First-principles data

Task: estimate the HSE12s result for La2Ca4As3O2(101) surface (I4/mmm) (thickness t = 13.3 Å).
Answer: calculated band gap 0.00 eV

Task: estimate the PBEsol result for a slab model of the (10-10) surface of SnInPd4Ca2 (~8 Å thick).
Answer: calculated band gap 0.00 eV

Task: estimate the PBE0 result for ordered Cd0.2Hg0.8Se0.2S0.2Te0.6 (Pm).
Answer: calculated band gap 0.47 eV

Q: What does HSE06 give for RbHgBr3 (C2/m)?
A: The calculated band gap is 3.46 eV.

Q: What does r²SCAN+SOC give for Zr3Se4(110) surface (C2/m) (thickness t = 10.4 Å)?
A: The calculated band gap is 0.00 eV.

Q: What does HSE06 give for Ag2Pd (Pnma)?
A: The calculated band gap is 0.00 eV.

Task: estimate the HSE12s result for MoTaSe4 (Pm).
Answer: calculated band gap 0.00 eV

Task: estimate the HLE17 result for ordered Cs0.5Rb0.5NaSe0.5S0.5 (Imm2).
Answer: calculated band gap 3.24 eV

Q: What does HSE06 give for In5Au3Sb(010) surface (Imm2) (thickness t = 13.9 Å)?
A: The calculated band gap is 0.00 eV.

Q: What does HSE06 give for Pd8Rh(100) surface (I4/mmm) (thickness t = 8.2 Å)?
A: The calculated band gap is 0.00 eV.

Q: What does LDA give for the (110) surface of Cd2OS (I-42d) (7.7 Å film)?
A: The calculated band gap is 0.94 eV.

Task: estimate the SCAN result for V2WSi3Ge3 (C2).
Answer: calculated band gap 0.00 eV

Task: estimate the HSE06 result for BiPdCa (Pnma).
Answer: calculated band gap 0.00 eV

Task: estimate the HSE06 result for In2Rh(101) surface (I4/mcm) (thickness t = 6.4 Å).
Answer: calculated band gap 0.00 eV

Q: What does PBEsol give for the (001) surface of Ba3SiO (Pnma) (3.7 Å film) (remark: doubtful: the gap is so narrow that the bands may be crossed or inverted)?
A: The calculated band gap is 0.12 eV.
Experiment gives bulk Ba3SiO (orthorhombic inverse perovskite, Pnma) a band gap of 0.62 eV (ceramic, 300 K, diffuse reflectance).

Q: What does LDA give for Zr2TiIr2RhIn3 (Amm2)?
A: The calculated band gap is 0.00 eV.

Q: What does HSE06 give for the (10-10) surface of Rb3Na2AuSb2 (R-3m) (8.3 Å film)?
A: The calculated band gap is 0.00 eV.

Q: What does HSE12s+SOC give for ordered Rb0.5Na0.5HgBr3(11-20) surface (R-3) (thickness t = 10.7 Å) (remark: doubtful: the cells may differ in a second way, such as a distortion that only some of them made, so their differences needn't come from the stated change)?
A: The calculated band gap is 3.83 eV.

Task: estimate the r²SCAN+D3(BJ)-ATM+SOC result for IrYCa(110) surface (F-43m) (thickness t = 16.6 Å).
Answer: calculated band gap 0.00 eV

Q: What does HSE06 give for Ni3Co2Fe3(110) surface (P4mm) (thickness t = 8.6 Å)?
A: The calculated band gap is 0.00 eV.

Task: estimate the HSE06 result for YLiS2(101) surface (I4_1/amd) (thickness t = 9.7 Å).
Answer: calculated band gap 3.42 eV

Task: estimate the PBEsol result for RhCoMo6 (Pm-3).
Answer: calculated band gap 0.00 eV

Q: What does HSE06 give for Pd2MgAs (Pnma)?
A: The calculated band gap is 0.00 eV.

Task: estimate the r²SCAN+SOC result for LuNaSe2(11-20) surface (R-3m) (thickness t = 8.0 Å).
Answer: calculated band gap 2.63 eV